First-principles data

ordered Sc₀.₂₅In₀.₂₅Al₀.₅N (space group No. 6) | revPBE (remark: doubtful: it includes the strain energy of another functional's geometry) | heat of formation -0.8 eV atom⁻¹
platinum monogermanide (PtGe) (space group No. 198) | DFT (PBEsol) | heat of formation -0.3 eV atom⁻¹; vs expt.: PtGe (Pnma): formation enthalpy = -0.47 eV per atom (by direct synthesis calorimetry)
VTaGe₄ (space group No. 26) | rSCAN | heat of formation -0.1 eV atom⁻¹
Cd₆S₄SeTe (space group No. 156) | PBEsol+D3(BJ) (remark: doubtful: it includes the strain energy of another functional's geometry) | heat of formation -0.5 eV atom⁻¹
TaMoS₂Te₂ (space group No. 156) | optB88-vdW | heat of formation -0.7 eV atom⁻¹
Ba₃LaBi₂ (space group No. 71) | DFT (r2SCAN) | heat of formation -0.9 eV atom⁻¹
GaInAsBi (space group R3m) | PW91 | heat of formation -0.1 eV atom⁻¹
ordered Hf₀.₅Ti₀.₅Ge₀.₅Si₁.₅ (space group No. 5) | DFT-LDA (remark: doubtful: it includes the strain energy of another functional's geometry) | heat of formation -0.6 eV atom⁻¹
Janus SnSSe (space group No. 156) | DFT-LDA | heat of formation -0.5 eV atom⁻¹
InGaAlN3 (space group P3m1) | PET-OMat-S (machine-learned potential) | heat of formation -0.6 eV atom⁻¹
BaAl₂TiO₆ (space group No. 121) | DFT (PBE) | heat of formation -2.7 eV atom⁻¹
ordered ZnSe₀.₅S₀.₅ (space group No. 186) | DFT (PBE) (remark: doubtful: it includes the strain energy of another functional's geometry) | heat of formation -0.7 eV atom⁻¹
CuRu3Al2 (space group P-3m1) | DFT (PBE) | heat of formation -0.3 eV atom⁻¹
CoNiAl₂ (space group No. 65) | WC (remark: doubtful: it includes the strain energy of another functional's geometry) | heat of formation -0.6 eV atom⁻¹
WP2 (space group Cmc21) | optB86b-vdW (remark: doubtful: it includes the strain energy of another functional's geometry) | heat of formation -0.4 eV atom⁻¹
fluorite-type Al2Cu (space group Fm-3m) | rSCAN | heat of formation -0.2 eV atom⁻¹; vs expt.: Al2Cu (I4/mcm): formation enthalpy = -0.141 eV/atom (298 K)
NaAgO (space group No. 139), initial structure: I4̄m2 | SevenNet-l3i5 (machine-learned potential) | heat of formation -0.8 eV atom⁻¹
MnP-type nickel monogermanide | DFT (r2SCAN) | heat of formation -0.3 eV atom⁻¹
ordered Ga₀.₇₅Al₀.₂₅As₀.₇₅Sb₀.₂₅ (space group No. 156) | MACE-MPA-0 (machine-learned potential) | heat of formation -0.3 eV atom⁻¹
KBaPbNbO6 (space group F-43m) | MACE-MPA-0 (machine-learned potential) | heat of formation -2.2 eV atom⁻¹
ZnCd2F2Br4 (space group Pmmm) | PET-MAD-S 1.6 (machine-learned potential) | heat of formation -1.4 eV atom⁻¹
Ta₂Mo₄Co₇ (space group No. 160) | DFT (PBE) (remark: doubtful: it includes the strain energy of another functional's geometry) | heat of formation -0.1 eV atom⁻¹
HfSnSe₄ (space group No. 8) | DFT (r2SCAN) | heat of formation -0.7 eV atom⁻¹
NbW₃S₄Se₄ (space group No. 156) | SCAN (remark: doubtful: it includes the strain energy of another functional's geometry) | heat of formation -0.7 eV atom⁻¹
Pr₂Mn₃Sb₃O₁₄ (space group No. 12) | PBE+U | heat of formation -2.4 eV atom⁻¹
NbAl₅ (space group No. 182) | DFT (r2SCAN) | heat of formation -0.2 eV atom⁻¹
ordered Ba₀.₅Ca₀.₅SnO₃ (space group No. 123) | DFT (PBE) | heat of formation -2.1 eV atom⁻¹
Sr4VMo2O12 (space group P-1) | PBE+U | heat of formation -2.8 eV atom⁻¹
TaMo (space group No. 129) | PET-OMAD-S (machine-learned potential) | heat of formation -0.1 eV atom⁻¹
BeCdZn₆S₈ (space group No. 111) | DFT (r2SCAN) (remark: doubtful: it includes the strain energy of another functional's geometry) | heat of formation -1.0 eV atom⁻¹
CsSn₂Br₅ (space group No. 140) | DFT-LDA (remark: doubtful: it includes the strain energy of another functional's geometry) | heat of formation -1.3 eV atom⁻¹
ScAlNb₂O₈ (space group No. 21) | DFT (r2SCAN) | heat of formation -3.2 eV atom⁻¹